Simulation summary

## titanium iron aluminum carbide (Ti5Fe2AlC5) in #123, j: 0.6, double counting: fixed, bands: pbesol, kelvin: 600
PBEsol+DMFT at 600 K with J = 0.6 eV and a fixed double counting, paramagnetic results
paramagnet's gap by DMFT: 0.0 eV
mass enhancement by DMFT: 1.89
electronic heat capacity coefficient γ by DMFT, per formula unit: 34.2 mJ/(mol K²)
paramagnet's largest lasting local moment along one axis by DMFT: 0.95 μB
largest instantaneous local moment along one axis by DMFT: 1.88 μB

## potassium manganese iridium arsenide (KMn4IrAs2) in #123
r²SCAN results
formation energy: -0.4 eV per atom

## V2SiSe5 in P1
r²SCAN+rVV10 results
largest atomic moment: 1.96 μB
magnetisation: 0.16 T
size of the spin polarisation at Fermi level: 82 %
lead of parallel spins over the best other order: -6 meV per magnetic atom

## LaHg2 in P6/mmm
r²SCAN results
density: 11.26 g/cm³
energy above competing phases: -23 meV/atom
cohesive energy: 2.20 eV/atom
states at Fermi level: 0.70 per eV per atom

## RuCsClO4 in #216
PET-MAD, harmonic, on a structure that the potential relaxed and DFT didn't results
lowest optical phonon at Γ (negative if imaginary) by a learned potential: 57 cm⁻¹
highest phonon at Γ without the LO shift by a learned potential: 927 cm⁻¹
lowest phonon among the waves that double the cell (negative if imaginary) by a learned potential: 18 cm⁻¹
most imaginary phonon (negative, or 0 if there is none) by a learned potential: 0 cm⁻¹
top of the phonon spectrum by a learned potential: 942 cm⁻¹
mean phonon frequency by a learned potential: 284 cm⁻¹

## silver tin telluride (Ag2Sn2Te3) in #14
r²SCAN+rVV10 results
volume: 29 Å³ per atom

## Hf3Ta3Sn5 in P63/mmc, no spin
r²SCAN results
formation energy: -0.3 eV per atom

## vanadia (V2O5) in #43
r²SCAN+rVV10 results
volume: 16 Å³ per atom
measured: V2O5 (Pmmn): volume 12.65 Å³/atom (diffraction)